Computed values

With r²SCAN+rVV10, we obtain for Mn$_{3}$O$_{2}$(TeO$_{3}$)$_{2}$ (C2, monoclinic) (remark: the magnetic order is undecided) a largest atomic moment of 4.00 μB, a magnetisation of 0.20 T and a lead of parallel spins over the best other order of -38 meV per magnetic atom.
With r2SCAN, we obtain for BaGeF6 (R-3m) an energy of formation of -3.37 eV per atom.
Calculations on the (110) surface of VMo2Si (P42/mmc) with RPBE yield an adsorption energy of N by RPBE of -1.76 eV.
Calculations on In4Se5S (C2/m) with r²SCAN+rVV10 yield a net moment of 0.00 μB per atom.
With r²SCAN+U, we obtain for FeAsO$_{4}$ (I$\bar{4}$, tetragonal) a volume of 17.8 Å³ per atom. In experiments on FeAsO4 (P21/c), the volume is 12.36 Å³/atom (diffraction).
Calculations on LaTeF (P4/nmm, tetragonal) with r²SCAN+rVV10 yield a bulk modulus of 75 GPa.
Calculations on Ce$_{3}$Ru$_{2}$ZnN (Fd$\bar{3}$m, cubic) with PBEsol yield a net moment of 0.00 μB per atom.
With r²SCAN+rVV10, we obtain for Bi6RhThO8(NO3)8 (Cm) a volume of 12.8 Å³ per atom.
Calculations on Ca$_{7}$Zn$_{16}$GeSb$_{16}$ (C2/m, monoclinic) with HSEsol yield a net moment of 0.00 μB per atom.
Calculations on a (001) slab of Ca$_{2}$SnO$_{2}$ (P4/nmm, tetragonal) with r²SCAN+rVV10 yield a surface energy of 0.27 J/m².
With RPBE, we obtain for the (001) facet of Cu₂PtSiSe₄ (I4̄2m) an adsorption energy of H by RPBE of -0.34 eV.
Calculations on double perovskite Sr$_{2}$CaWO$_{6}$ (P2$_{1}$/c, monoclinic) with HSE06 yield a theoretical least direct gap of 4.72 eV. In experiments on Sr2CaWO6 (P21/c), the band gap is 3.51 eV (double perovskite, powder, optical gap quoted from earlier work).